First-principles data

Crystal  Symmetry  Case  Method  Remark  Result  experimental value
Ta2AsP  Imm2  1 + 1 superlattice  r2SCAN meta-GGA  -  density of states within about 0.4 eV of the Fermi level 0.178 states/eV per atom  -
Rh2Ir2ZrY3  P4/mmm  4 + 4 superlattice  MS0  doubtful: differences from other cells or methods may come from unequal k-meshes, smearings or other settings  density of states within about 0.4 eV of the Fermi level 0.439 states/eV per atom  -
Ti3GeN  Cmcm  -  HISS+SOC  -  density of states within about 0.4 eV of the Fermi level 0.385 states/eV per atom  -
In3Ir2  P-3m1  -  AM05  -  density of states within about 0.4 eV of the Fermi level 0.550 states/eV per atom  -
AuTa3  P4/mmm  -  DFT-LDA  -  density of states within about 0.4 eV of the Fermi level 0.850 states/eV per atom  -
GaAlOs8  P4/m  1 + 1 superlattice  optB86b-vdW  -  density of states within about 0.4 eV of the Fermi level 0.966 states/eV per atom  -
PtNiMo2  Pmm2  1 + 1 superlattice  r2SCAN meta-GGA  -  density of states within about 0.4 eV of the Fermi level 0.717 states/eV per atom  -
Co2IrMo  Ama2  -  GGA-PBEsol  -  density of states within about 0.4 eV of the Fermi level 0.864 states/eV per atom; spin polarisation near the Fermi level 0.94 %; largest spin moment on one atom 0.594 μB  -
AlB2-type WB2  P6/mmm  -  GGA-PBEsol  -  density of states within about 0.4 eV of the Fermi level 0.436 states/eV per atom  -
rock-salt cadmium(II) telluride  -  -  GGA-PBEsol  -  density of states within about 0.4 eV of the Fermi level 0.440 states/eV per atom  -
A15 AuTi3  -  -  r2SCAN meta-GGA  -  density of states within about 0.4 eV of the Fermi level 0.994 states/eV per atom  -
RuFeBa2O6  Fm-3m  -  DFT-LDA  -  density of states within about 0.4 eV of the Fermi level 0.597 states/eV per atom; spin polarisation near the Fermi level 34.66 %; largest spin moment on one atom 3.674 μB  -
PbIr3Ca2  R-3m  -  GGA-PBEsol  -  density of states within about 0.4 eV of the Fermi level 0.895 states/eV per atom  -
Pt3Pd3Ta2Mg4  P4/mmm  1 + 1 superlattice  GGA-PBEsol  -  density of states within about 0.4 eV of the Fermi level 0.438 states/eV per atom  -
B19 TiAu  Pmma  -  HSE06 hybrid DFT  -  density of states within about 0.4 eV of the Fermi level 0.531 states/eV per atom; spin polarisation near the Fermi level -5.17 %; largest spin moment on one atom 1.126 μB  ordered moment = 0.15 μB (orthorhombic Pmma, for Ti, neutron diffraction)
BiAg  Pmma  -  mBEEF  -  density of states within about 0.4 eV of the Fermi level 0.407 states/eV per atom  -
Ir3Co  I4/mmm  -  vdW-DF-cx  -  density of states within about 0.4 eV of the Fermi level 1.216 states/eV per atom; spin polarisation near the Fermi level -0.89 %; largest spin moment on one atom 0.713 μB  -
Zr2InGa  Cmmm  -  r2SCAN meta-GGA  -  density of states within about 0.4 eV of the Fermi level 0.602 states/eV per atom  -
CrB4  Pnnm  -  r2SCAN+rVV10  -  density of states within about 0.4 eV of the Fermi level 0.107 states/eV per atom  -
Pd2B  Pnnm  -  r2SCAN meta-GGA  -  density of states within about 0.4 eV of the Fermi level 0.255 states/eV per atom; shear modulus (Hill average) 48.37 GPa; Young's modulus (Hill average) 133.5 GPa; Poisson's ratio (Hill average) 0.380; longitudinal speed of sound in a polycrystal 5.062 km/s; transverse speed of sound in a polycrystal 2.226 km/s  -
β-chromium heminitride  -  -  r2SCAN+rVV10  -  density of states within about 0.4 eV of the Fermi level 1.016 states/eV per atom  -
AgCuCoSn  Pmmm  -  WC  -  density of states within about 0.4 eV of the Fermi level 0.708 states/eV per atom  -
Co2InS2  I4/mmm  -  DFT-LDA  -  density of states within about 0.4 eV of the Fermi level 0.853 states/eV per atom; spin polarisation near the Fermi level 9.08 %; largest spin moment on one atom 0.604 μB  -
Y3PAs2  I4/mmm  -  TPSS  -  density of states within about 0.4 eV of the Fermi level 0.115 states/eV per atom  -
IrFe3  P6_3/mmc  -  LAK  -  density of states within about 0.4 eV of the Fermi level 1.269 states/eV per atom  -
TiTaSi2  Pmc2_1  2 + 2 superlattice  HSE06 hybrid DFT  -  density of states within about 0.4 eV of the Fermi level 0.392 states/eV per atom  -
Pd2Mo  I4/mmm  -  WC  -  density of states within about 0.4 eV of the Fermi level 0.763 states/eV per atom  -
Hf4InGaC2  P-3m1  3 + 3 superlattice  GGA-PBEsol  -  density of states within about 0.4 eV of the Fermi level 0.295 states/eV per atom  -
PtGaNb3Ta3  R-3  2 + 2 superlattice  r2SCAN meta-GGA  -  density of states within about 0.4 eV of the Fermi level 1.054 states/eV per atom  -
HfV3  P4/nmm  -  HISS  -  density of states within about 0.4 eV of the Fermi level 0.796 states/eV per atom  -
TaPd5  C2/m  -  HSE06 hybrid DFT  -  density of states within about 0.4 eV of the Fermi level 0.369 states/eV per atom  -
3R-tantalum(IV) selenide  -  -  GGA-PBEsol  -  density of states within about 0.4 eV of the Fermi level 0.657 states/eV per atom  -